When Cs2KRbSe2 (#115) is calculated with hybrid DFT (HSE06), the E_f is -1.15 eV atom⁻¹. We ran hybrid DFT (HSE06) on Hg2Mn5S6Se (#44) (remark: not the ground state) and found that its mean atomic volume is 24.2 Å³ per atom. We ran PBEsol+D3(BJ) on Ag2CuF6Ga (#12) and found that its mean atomic volume is 13.0 Å³ per atom. We ran TM on CsH2KPt (#160) and found that its E_f is -0.19 eV atom⁻¹. We ran r²SCAN0 on AlGaLi2O4 (#82) and found that its calculated band gap is 7.13 eV. When HgMgO2 (#166) is calculated with vdW-DF-C09, the mean atomic volume is 13.4 Å³ per atom. We ran MS-B86bl on AgAsCaO4 (#63) (remark: doubtful: it includes the strain energy of another functional's geometry) and found that its E_f is -1.54 eV atom⁻¹. We ran hybrid DFT (HSE06) on BaBrKSe (#123) and found that its calculated band gap is 3.25 eV. We ran optPBE-vdW on HfPt3S6Se2 (#156) and found that its mean atomic volume is 21.5 Å³ per atom. We ran WC on TiVInC (P63mc) and found that its mean atomic volume is 13.8 Å³ per atom. We ran DFT (r2SCAN) on Co4Ga3Mn (#166) ((0001) biaxial strain, ε = -2.4%) and found that its mean atomic volume is 11.3 Å³ per atom. We ran r²SCAN+D3(BJ) on Au5Nb (#65) ([001] axis strained uniaxially by -0.8%) and found that its mean atomic volume is 17.3 Å³ per atom. Measurements on Be (P63/mmc) find a resistivity of 4 μΩ cm (298 K, conductivity). When Be (#194) is calculated with DFT (PBEsol), the bulk resistivity at room temperature is 3.6 micro-ohm cm. We ran r²SCAN+D3(BJ)-ATM on CaSnN2 (I-42d) and found that its minimum optical phonon frequency ω_min at the Γ point (imaginary modes negative) is 156.5 cm-1, its mean electronic dielectric constant ε∞ is 5.773 and its directionally averaged long-wavelength refractive index is 2.403. We ran DFT (r2SCAN) on Ca2NiRh3 (#166) (+2% strain along [1-100], no Poisson relaxation) and found that its calculated band gap is 0.00 eV. When InGa4N5 (I-4m2) is calculated with GFN1-xTB (tight binding), the mean atomic volume is 13.7 Å³ per atom. When OsOBr2 (Immm) (on the lattice of OsOCl2) is calculated with r²SCAN+D3(BJ), the D(E) averaged from about 0.2 eV below to about 0.2 eV above EF is 0.226 states/eV per atom and the mean Fermi speed is 7.904 10⁵ m/s. We ran rev-vdW-DF2 on NbWTe4 (Cm) and found that its D(E) averaged from about 0.2 eV below to about 0.2 eV above EF is 0.412 states/eV per atom. When In4P3Sb (#160) is calculated with PET-MAD-S 1.6 (machine-learned potential), the Voigt–Reuss–Hill shear modulus is 26.35 GPa, the Hill-averaged Young's modulus is 68.65 GPa, the elastic tensor component C11 is 96.56 GPa, the elastic tensor component C12 is 40.12 GPa, the elastic tensor component C13 is 34.49 GPa and the elastic tensor component C33 is 110.3 GPa. We ran HSE06+D3(BJ) on As2SSe2 (#166) ((0001) biaxial strain, ε = +3%) and found that its mean atomic volume is 21.3 Å³ per atom. When SiTe2 (#72) ((001) biaxial strain, ε = -0.75%) is calculated with DFT (LDA), the mean atomic volume is 30.5 Å³ per atom. We ran DFT (PBEsol) on O8SiSn3 (#65) and found that its mean atomic volume is 11.0 Å³ per atom. When Br6SnZn (#148) is calculated with DFT (PBEsol), the elastic tensor component C13 is 19.91 GPa, the elastic tensor component C33 is 59.99 GPa, the elastic tensor component C44 is 16.88 GPa, the Poisson's ratio (Voigt–Reuss–Hill average) is 0.263, the polycrystalline longitudinal sound velocity is 2.956 km s⁻¹ and the transverse sound velocity vt of the polycrystalline aggregate is 1.676 km s⁻¹. When Hf2Pt9Ti (#164) ((0001) biaxial strain, ε = -0.75%) is calculated with r²SCAN+rVV10, the D(E) averaged from about 0.4 eV below to about 0.4 eV above EF is 0.410 states/eV per atom, the strain energy is 2.884 meV/atom and the average in-plane stress (tensile positive) is -3.993 GPa. When MgNV3 (#221) is calculated with DFT (PBEsol), the E_f is -0.41 eV atom⁻¹. When BaGeSb (#187) is calculated with MS2 (remark: doubtful), the D(E) averaged from about 0.2 eV below to about 0.2 eV above EF is 0.486 states/eV per atom and the mean Fermi speed is 6.328 10⁵ m/s. In the lab, Li2S (Fm-3m) shows a volume of 15.62 Å³/atom (diffraction). When Li2S (#62) is calculated with DFT (PBEsol), the mean atomic volume is 14.0 Å³ per atom. We ran DFT (PBEsol) on BeHgS2 (#115) and found that its Debye temperature ΘD from the average sound velocity is 284.1 K. When InS3Sb (#36) is calculated with rVV10, the minimum optical phonon frequency ω_min at the Γ point (imaginary modes negative) is 21.30 cm-1. We ran TM on B2 PdCu (Pm-3m) (-1% biaxial strain in the (111) plane) and found that its D(E) averaged from about 0.2 eV below to about 0.2 eV above EF is 0.931 states/eV per atom, its mean Fermi speed is 3.199 10⁵ m/s, its strain energy is 3.491 meV/atom and its average in-plane stress (tensile positive) is -3.841 GPa. We ran optB88-vdW on LaPd2Ga (R-3m) and found that its minimum optical phonon frequency ω_min at the Γ point (imaginary modes negative) is 94.97 cm-1. When CaLaPdCu (Amm2) is calculated with DFT (PBEsol), the D(E) averaged from about 0.2 eV below to about 0.2 eV above EF is 0.687 states/eV per atom, the mean Fermi speed is 3.864 10⁵ m/s, the Voigt–Reuss–Hill shear modulus is 21.02 GPa, the Hill-averaged Young's modulus is 56.02 GPa, the orientationally averaged unscreened plasma frequency is 3.780 eV and the direction-averaged ρλ is 15.58 10⁻¹⁶ Ω m².